{"formula": "orthorhombic ordered Ge₀.₂₅Si₀.₇₅O₂", "sg": "Cmmm", "case": "biaxial ε∥ = -1.5%, (001) plane", "xc": "PBEsol", "unit cell dimension a [Å]": 5.894, "b lattice parameter [Å]": 5.943, "c-axis lattice parameter [Å]": 5.522, "density ρ [g/cm³]": 4.891, "mean nearest-neighbor separation [Å]": 1.782, "d_min(Si–first shell) [Å]": 1.766}
{"formula": "RbInHf2O6", "sg": "I-42m", "case": "at 4 GPa", "xc": "PBE", "unit cell dimension a [Å]": 5.641, "c-axis lattice parameter [Å]": 8.232, "density ρ [g/cm³]": 8.282, "mean nearest-neighbor separation [Å]": 2.167, "mean distance d_avg of the 6 nearest atoms from the Hf site [Å]": 2.091}
{"formula": "trigonal VHfTaSe₆", "sg": "P3m1", "xc": "PBE+D3(BJ)", "unit cell dimension a [Å]": 3.516, "c-axis lattice parameter [Å]": 17.96, "density ρ [g/cm³]": 7.634, "mean nearest-neighbor separation [Å]": 2.585, "d_min(Se–first shell) [Å]": 2.514, "longest Se bond length in the first coordination shell [Å]": 2.636}
{"formula": "monoclinic ordered NiSi₀.₂₅Ge₀.₇₅", "sg": "Pm", "case": "biaxial ε∥ = -2.4%, (100) plane", "xc": "r2SCAN", "unit cell dimension a [Å]": 5.428, "b lattice parameter [Å]": 3.315, "c-axis lattice parameter [Å]": 5.624, "density ρ [g/cm³]": 7.889, "mean nearest-neighbor separation [Å]": 2.306, "d_min(Si–first shell) [Å]": 2.256}
{"formula": "orthorhombic TiPt₃Al₈", "sg": "C222", "xc": "PBEsol", "unit cell dimension a [Å]": 5.268, "b lattice parameter [Å]": 8.752, "c-axis lattice parameter [Å]": 8.577, "density ρ [g/cm³]": 7.129, "mean nearest-neighbor separation [Å]": 2.619}
{"formula": "Al4PAs3", "sg": "Pmm2", "case": "+1% biaxial strain in the (001) plane", "xc": "PBEsol", "unit cell dimension a [Å]": 4.020, "b lattice parameter [Å]": 8.040, "c-axis lattice parameter [Å]": 5.566, "density ρ [g/cm³]": 3.357, "mean nearest-neighbor separation [Å]": 2.425, "d_min(As–first shell) [Å]": 2.458}
{"formula": "tetragonal NdMn₉Si₄", "sg": "I4/mcm", "xc": "PBE", "unit cell dimension a [Å]": 7.862, "c-axis lattice parameter [Å]": 11.66}
{"formula": "lisitsynite (KBSi₂O₆)", "case": "-3% uniaxial strain parallel to [001]", "xc": "r2SCAN", "unit cell dimension a [Å]": 4.735, "b lattice parameter [Å]": 10.01, "c-axis lattice parameter [Å]": 10.13, "density ρ [g/cm³]": 2.795, "mean nearest-neighbor separation [Å]": 1.643, "d_min(K–first shell) [Å]": 2.653, "expt.": "KBSi2O6 (P212121): a = 4.704, b = 9.963, c = 10.435 Å (diffraction, on the paper's own axes)"}
{"formula": "w-BN", "sg": "P63mc", "case": "+1.5% uniaxial strain along [11-20]", "xc": "PBEsol", "unit cell dimension a [Å]": 2.546, "c-axis lattice parameter [Å]": 4.200, "density ρ [g/cm³]": 3.465, "mean nearest-neighbor separation [Å]": 1.559, "d_min(B–first shell) [Å]": 1.559, "longest B bond length in the first coordination shell [Å]": 1.574, "expt.": "unstrained BN (wurtzite, P63mc): a = 2.55 Å (300 K), density 3.47 g/cm³ (calculated from X-ray data)"}
{"formula": "monoclinic Al₁₃Os₄", "sg": "C2/m", "case": "+1.5% uniaxial strain parallel to [100]", "xc": "PBE", "unit cell dimension a [Å]": 17.98, "b lattice parameter [Å]": 4.225, "c-axis lattice parameter [Å]": 7.801, "density ρ [g/cm³]": 6.928, "mean nearest-neighbor separation [Å]": 2.574, "d_min(Al–first shell) [Å]": 2.509}
{"formula": "rhombohedral ScNaF₄", "sg": "R3̄m", "case": "+1.6% uniaxial strain parallel to [0001]", "xc": "PBE", "unit cell dimension a [Å]": 3.764, "c-axis lattice parameter [Å]": 18.77, "density ρ [g/cm³]": 3.114, "mean nearest-neighbor separation [Å]": 2.155, "d_min(F–first shell) [Å]": 2.014, "longest F bond length in the first coordination shell [Å]": 2.663}
{"formula": "RuNiGeSi", "sg": "Pm", "case": "-1% biaxial strain in the (001) plane", "xc": "PBE", "unit cell dimension a [Å]": 5.620, "b lattice parameter [Å]": 3.078, "c-axis lattice parameter [Å]": 6.250, "density ρ [g/cm³]": 8.001, "mean nearest-neighbor separation [Å]": 2.370, "d_min(Si–first shell) [Å]": 2.330}